Simulation summary

2H-SnS₂ (space group P3̄m1), -3% isotropic strain within the (0001) plane by HSE06 -> computed band gap 2.0 eV; vs experiment: SnS2 (P-3m1): band gap 2.1 eV (n-type)
zincblende ZnS by HSE06@PBE -> computed band gap 3.4 eV; vs experiment: band gap 3.6 eV (sphalerite)
cadmium zinc sulfide CdZnS₂ (space group P4̄m2), +1.2% isotropic strain within the (001) plane by HSE06@PBE -> computed band gap 2.5 eV
Mg2Si (space group Fm-3m) by GW (G₀W₀@PBE) -> computed band gap 0.5 eV; vs experiment: band gap 0.77 eV (cubic)
B₂AlN₃ (space group I4̄m2) by HSE06@PBE -> computed band gap 4.6 eV
zinc-blende InP (space group F-43m), +2% uniaxial strain along [111] by HSE06 -> computed band gap 1.2 eV; vs experiment: unstrained InP (F-43m): band gap 1.35 eV (300 K)
rocksalt CsF, -3% biaxial (001) strain at constant perpendicular cell length by r2SCAN -> computed band gap 6.0 eV; vs experiment: unstrained CsF (Fm-3m): band gap 9.8 eV (single crystal, direct)
Sc-In compound Sc₂In (space group P6₃/mmc) by r2SCAN -> computed band gap 0.0 eV
antiperovskite Sr₃NSb (space group Pm3̄m) by GW (G₀W₀@PBE) -> computed band gap 0.5 eV; vs experiment: band gap 1.15 eV (powder, diffuse reflectance)
W-Nb compound WNb (space group Pm3̄m) by optB88-vdW -> computed band gap 0.0 eV
layered perovskite Sr₂TiO₄, at p = 4 GPa by mBJ -> computed band gap 3.0 eV; vs experiment: Sr2TiO4 (I4/mmm) at ambient pressure: band gap 3.25 eV (powder, photoelectrochemical photocurrent spectrum)
ZnCO3 (space group R-3c), on the lattice of CdCO3 by PBE -> computed band gap 2.2 eV
antifluorite Na₂Se, +2% isotropic strain within the (110) plane by GW (G₀W₀@PBE) -> computed band gap 3.5 eV
CdAs₂O₆ (space group P3̄1m), at p = 6 GPa by PBEsol -> computed band gap 2.2 eV
KTaO3 (space group Pm-3m), at 4 GPa by AM05 -> computed band gap 2.0 eV; vs experiment: KTaO3 (perovskite, Pm-3m) at ambient pressure: band gap 3.6 eV
SiGe (space group P6̄m2), +3.6% isotropic strain within the (0001) plane by PBE -> computed band gap 0.0 eV; vs experiment: Si0.5Ge0.5 (alloy, amorphous): optical gap 1.45 eV (film, hydrogenated a-Si,Ge:H, about 50 at.% Ge, glow discharge, Tauc plot)
calcium magnesium sulfide CaMgS₂ (space group P4/mmm) by GW (G₀W₀@PBE) -> computed band gap 3.5 eV
SrPd2P2 (space group I4/mmm) by MS2 -> computed band gap 0.0 eV; vs experiment: band gap 0 eV (a metal, no gap)
Mo-Rh-Pt compound Mo₂RhPt (space group P4mm) by PBEsol -> computed band gap 0.0 eV
2H-AgGaO₂ by r2SCAN -> computed band gap 1.1 eV; vs experiment: AgGaO2 (α, delafossite, R-3m): band gap 2.38 eV
hafnium nickel germanide HfNiGe (space group F4̄3m), -1.2% isotropic strain within the (001) plane by PBE -> computed band gap 0.5 eV
calcium tungsten oxide CaWO₄ (space group I4₁/amd) by r2SCANh -> computed band gap 5.6 eV
galena (PbS), +2% isotropic strain within the (001) plane by PBEsol -> computed band gap 0.3 eV; vs experiment: unstrained PbS (Fm-3m): band gap 0.41 eV (direct)
WMoBSi (space group P3m1), on the lattice of WMoCSi by r2SCAN -> computed band gap 0.0 eV
TiP-type ZrAs (space group P6₃/mmc), at p = 16 GPa by r2SCAN+SOC -> computed band gap 0.0 eV; vs experiment: ZrAs (P63/mmc) at ambient pressure: band gap 0 eV (metallic, no gap)
InAlO3 (space group R3m) by GW (G₀W₀@PBE) -> computed band gap 4.0 eV
ringwoodite (Mg₂SiO₄) by mBJ -> computed band gap 7.0 eV; vs experiment: Mg2SiO4 (forsterite, Pnma): band gap 7.8 eV
wurtzite AlN, +1% isotropic strain within the (0001) plane by PBEsol -> computed band gap 3.9 eV; vs experiment: unstrained AlN (2H, P63mc): band gap 6.2 eV (direct)
AlB2-type ScB₂ (space group P6/mmm), +1.6% biaxial (101̄0) strain at constant perpendicular cell length by PBEsol -> computed band gap 0.0 eV; vs experiment: unstrained ScB2 (P6/mmm): band gap 0 eV (a metal, no gap)
Hf-Ag-In compound HfAg₂In (space group Fm3̄m) by MS2 -> computed band gap 0.0 eV
lead chloride PbCl₂ (space group Fm3̄m), cell parameters taken from BaCl₂ by HSE06@PBE -> computed band gap 4.4 eV; vs experiment: unstrained PbCl2 (orthorhombic, Pnma): band gap 4.86 eV (5 K, from n=1 and n=2 excitons, assumed hydrogenic, exciton series)
rubidium potassium chloride RbK₃Cl₄ (space group Pm3̄m) by PBE0@PBE -> computed band gap 7.2 eV